Simulation summary

mBJ predicts that high-temperature clinoenstatite (MgSiO3) (C2/c) has a calculated Eg of 7.0 eV. Experimentally, MgSiO3 (enstatite, Pbca) has a band gap of 8.8 eV (300 K, normal-incidence specular reflectance).

PBE predicts that α-cristobalite GeO2 (P41212) (remark: doubtful: it includes the strain energy of another functional's geometry) has a ΔEf of -1.6 eV atom⁻¹. Experiment gives GeO2 (P3121) a formation enthalpy of -550 kJ/mol (298 K, thermochemical tables).

LAK gives ferruccite (NaBF4) (Cmcm) (remark: doubtful: it includes the strain energy of another functional's geometry) a ΔEf of -3.2 eV atom⁻¹. When it is measured, the formation enthalpy is -1844.7 kJ/mol (298 K).

PBE predicts that spinel Cr2FeS4 (10 GPa) (remark: doubtful: the average over energy may be far from the value at the Fermi level itself, and can even change the other way) has a N(E) within ~0.4 eV of EF of 0.501 states/eV per atom and a degree of spin polarisation around EF of 75.77 %.

PBEsol gives AlGaMn4B4 (Cmmm) a N(E) within ~0.2 eV of EF of 0.568 states/eV per atom, a degree of spin polarisation around EF of 27.23 % and a maximum atom-resolved spin moment of 0.377 μ_B.

r2SCAN predicts that beta-Si3N4 (starting from the P63 structure) has a ΔEf of -1.3 eV atom⁻¹. As measured, Si3N4 (P63/m) has a formation enthalpy of -828 kJ/mol (powder, 298.15 K, fluorine combustion calorimetry).

PBE+U gives Ni3TeO6 (R3) a maximum atom-resolved spin moment of 1.790 μ_B. Measurements on it find an ordered moment of 1.93 μB (for Ni, taken as equal on the three Ni sites, at 1.5 K, by neutron diffraction, on a powder).

r²SCAN+rVV10 predicts that Bi2OSeTe (R3m) has a calculated smallest valence-to-conduction band gap at the same k-point of 1.328 eV.